CuBa2F6 [Cmce, #64] by r²SCAN+U+rVV10 => bulk modulus 68 GPa
vacancy-ordered double perovskite cesium hexabromotellurate [Fm-3m, #225] by r²SCAN+rVV10 => bulk modulus 15 GPa; vs experiment: bulk modulus = 14 GPa (powder, synchrotron X-ray diffraction to 10.3 GPa in neon)
FeTa2O6 [P42/mnm] by r2SCAN => bulk modulus 206 GPa
chalcopyrite CuBSe2 by PBEsol => bulk modulus 102 GPa
Na7Al3O8 [P-1] by r²SCAN+rVV10 => bulk modulus 69 GPa
Fe2Ni5Al [I4/mmm] by r2SCAN => bulk modulus 193 GPa
Fe3Al3Sn2 [P-1] by r2SCAN => bulk modulus 94 GPa
MnHf8Te6 [Pmmn] by r2SCAN => bulk modulus 64 GPa
MnNi3Mg3O8 [R-3m, #166] by r²SCAN+U => bulk modulus 167 GPa
β-Al3Dy by r2SCAN => bulk modulus 82 GPa
Be2MgP2 [P-3m1, #164] by r2SCAN => bulk modulus 94 GPa
antiperovskite AlTi3C by r2SCAN => bulk modulus 162 GPa; vs experiment: bulk modulus = 140.4 GPa (powder)
beta-silver(I) molybdate by r2SCAN => bulk modulus 84 GPa
BiGeTe3 [R-3, #148] by r²SCAN+rVV10 => bulk modulus 24 GPa
ZnRu5Si4 [R-3m, #166] by r2SCAN => bulk modulus 264 GPa
BiInO3 (bismuth indate) [Pna21, #33] by r²SCAN+rVV10 => bulk modulus 111 GPa
FeRe3 [Pm-3m, #221] by r2SCAN => bulk modulus 329 GPa
Sc2Co5AlB2 [P4/mbm] by r2SCAN => bulk modulus 182 GPa
hexagonal SnFe3 by r2SCAN => bulk modulus 117 GPa
Ba3Fe2O6 [I4/mmm] by r²SCAN+U => bulk modulus 105 GPa
Th4Ge3N2 [C2/m, #12] by r2SCAN => bulk modulus 71 GPa
Al3FeSc3Ge2 [P-62m, #189] by r2SCAN => bulk modulus 103 GPa
Tl4SeI2 [Pbam, #55] by r²SCAN+rVV10 => bulk modulus 16 GPa
wolframite-type gallium orthotantalate [P2/c, #13] by r2SCAN => bulk modulus 224 GPa